First-principles data

Calculations on a 2D slab of VSnSe4 in C2/m (1-layer slab) with PBE+D3(BJ) (remark: doubtful) yield a spin polarisation near the Fermi level of 65.29 %.
Calculations on a (0001) film of Pb (about 15 Å thick, with Ge for the outermost Pb) with PBE yield a density of states within about 0.2 eV of the Fermi level of 0.547 states/eV per atom.
With vdW-DF-cx, we obtain for a 2D slab of HfSSe in P3m1 (2 ML) (remark: doubtful) an ionization energy of 5.54 eV.
With PBE, we obtain for a 2D slab of InTe an ionization energy of 5.44 eV.
With EAM (force field), we obtain for the (100) surface of NiCu4 in C2/m (3.6 Å film) a surface energy of 2.42 J/m².
With r2SCAN, we obtain for a neutral vacancy on the Ge sublattice (VGe) (site 3 of 7) in ordered Ge0.875Si0.125 in R3m (Ge-rich case, periodic cell with 32 atoms) (remark: doubtful) a formation energy of 2.53 eV.
With r2SCAN, we obtain for a neutral Hf vacancy (next to 6 C) in Hf4C3N in Pm-3m (32-atom cell) a density of states within about 0.4 eV of the Fermi level of 0.226 states/eV per atom.
Calculations on A15 Nb3Si with PBEsol yield a volume of 16.2 Å³ per atom. Experiment gives Nb3Si (Pm-3m) a volume of 18.79 Å³/atom (diffraction).